DFT results

[r2SCAN meta-GGA] NbFeSb (space group F-43m): Hill-averaged shear modulus G_H = 88.95 GPa, Young's modulus (Voigt–Reuss–Hill average) = 229.1 GPa, elastic constant C11 = 342.6 GPa, elastic constant C12 = 98.68 GPa, elastic constant C44 = 71.86 GPa
[r2SCAN meta-GGA] TaNbN2 (space group Cm): volume per atom = 10.8 Å³/atom
[WC] MgLa2WO6 (space group R-3), +3.6% biaxial strain in the (11-20) plane: density of electronic states g(E) within roughly 0.2 eV on either side of the Fermi level = 0.489 states/eV per atom
[DFT (PBEsol)] 3C-SiC, +4.5% biaxial strain parallel to (001), zero out-of-plane strain: low-frequency dielectric constant = 11.0 [experiment: unstrained SiC (3C, F-43m): static permittivity 9.7 (300 K)]
[PET-OMAD-S (machine-learned potential)] B1 PbSe, P = 2 GPa: volume per atom = 27.4 Å³/atom [experiment: PbSe (Fm-3m) at ambient pressure: volume 28.45 Å³/atom (120 K, diffraction)]
[GFN1-xTB (tight binding)] GeSi5N8 (space group Pm), +1.6% biaxial strain in the (001) plane: volume per atom = 11.8 Å³/atom
[GFN1-xTB (tight binding)] PtSe2, sheet, biaxial in-plane strain ε = +2%: lowest Γ-point phonon frequency excluding acoustic modes (imaginary reported as negative) = 145.4 1/cm
[DFT-LDA] AgNa3O (space group Pm-3m): VRH Poisson's ratio = 0.250, longitudinal sound velocity v_l (polycrystalline) = 4.337 km s⁻¹, isotropic aggregate V_S = 2.505 km s⁻¹, Debye temperature from elastic constants = 315.0 K
[GLLB-SC] AlB3N4 (space group Pmm2), P = 2 GPa: calculated direct gap E_g,dir = 5.024 eV
[HSE06 hybrid DFT] Sc2O2Te (space group I4/mmm): calculated VBM–CBM gap = 0.59 eV
[r²SCAN+rVV10] HfTiV2Si4 (space group Pm): calculated VBM–CBM gap = 0.00 eV
[DFT (PBEsol)] WZr4C5 (space group R-3m): lattice constant a = 3.250 Å, c-axis lattice parameter = 39.84 Å, mass density = 8.323 g/cm³, average distance from each atom to its closest neighbor = 2.283 Å, minimum first-shell coordination distance d_min of W = 2.212 Å, longest center-to-vertex distance in the W coordination polyhedron = 2.212 Å
[AM05] ordered Ge0.5Si0.5O2 (space group F-43m): formation energy per atom = -1.99 eV per atom
[r2SCAN meta-GGA] TaAlO4 (space group P2/c) (remark: doubtful: it includes the strain energy of another functional's geometry): energy per atom referenced to the P-4m2 structure = -215.2 meV per atom
[WC] CuPt-ordered In0.5Ga0.5Sb (space group R3m): lowest Γ-point phonon frequency excluding acoustic modes (imaginary reported as negative) = 35.27 1/cm
[DFT (PBEsol)] CdZnSSe (space group P3m1): calculated VBM–CBM gap = 0.59 eV [experiment: Cd0.5Zn0.5S0.5Se0.5 (wurtzite, P63mc): band gap 2.45 eV (film, 300 K, optical transmission)]
[DFT (PBEsol)] AlGa5PSb5 (space group Cm): calculated VBM–CBM gap = 0.00 eV
[DFT (PBEsol)] Bi2MnEu (space group P4/nmm), constrained to the CaMnBi2 lattice (remark: doubtful): density of electronic states g(E) within roughly 0.2 eV on either side of the Fermi level = 1.063 states/eV per atom, near-E_F spin polarization = 56.51 %
[DFT (PBEsol)] AsCl3, sheet: lowest Γ-point phonon frequency excluding acoustic modes (imaginary reported as negative) = -115.7 1/cm
[WC] ZrNCl, sheet, biaxial in-plane strain ε = -1.2% (remark: without LO-TO splitting): ω_max(Γ) = 686 1/cm
[SevenNet-l3i5 (machine-learned potential)] FeSi (space group Pm-3m): bulk modulus K = 228 GPa [experiment: bulk modulus 225 GPa (powder, experimental equation of state to 67 GPa)]
[DFT (PBEsol)] InCu2ScO4 (space group P-3m1), biaxially strained by +1.5% in the (0001) plane: volume per atom = 13.3 Å³/atom
[r2SCAN meta-GGA] Ba2TiSnO6 (space group P4/mmm), +2% biaxial strain in the (110) plane: effective mass of electrons = 0.39 m₀
[PBEsol+D3] LiBiO3 (space group R-3c) (remark: doubtful): harmonic mean of the directional hole effective masses = 3.027 m₀
[DFT (PBEsol)] In2GaAl3N6 (space group Cm), -0.8% uniaxial strain along [010]: E(ε) − E(0) = 0.624 meV per atom, axial stress under uniaxial loading (tensile positive) = -1.957 GPa
[r2SCAN meta-GGA] vacancy-ordered double perovskite SnCs2Cl6 (remark: without LO-TO splitting): ω_max(Γ) = 298 1/cm [experiment: highest zone-centre phonon 308 cm⁻¹ (vacancy-ordered double perovskite, powder, Raman spectroscopy)]
[DFT (PBE)] TiZrO4 (space group Pmmn), on the lattice of HfZrO4: calculated direct gap E_g,dir = 2.114 eV [experiment: unstrained TiZrO4 (alloy, Pbcn): band gap 3.65 eV (diffuse reflectance at room temperature)]
[GFN1-xTB (tight binding)] InAl2P3 (space group Pmm2), -3.6% biaxial strain in the (010) plane: E(ε) − E(0) = 23.86 meV per atom, average in-plane stress (σ_xx + σ_yy)/2 (tensile > 0) = -4.687 GPa
[MACE-MPA-0 (machine-learned potential)] ScInO3 (space group P6_3/mmc): volume per atom = 13.2 Å³/atom
[r²SCAN+D3(BJ)] TiSiO4 (space group P2), uniaxially strained by +3% along [001], zero transverse strain: E(ε) − E(0) = 2.196 meV per atom, axial stress under uniaxial loading (tensile positive) = 1.618 GPa
[DFT (PBE)] Hf2InSc2N5 (space group R-3m), P = 12 GPa: density of electronic states g(E) within roughly 0.2 eV on either side of the Fermi level = 0.048 states/eV per atom
[DFT-LDA] ordered Si0.5Ge0.5 (space group P6_3/mmc): bulk modulus K = 86 GPa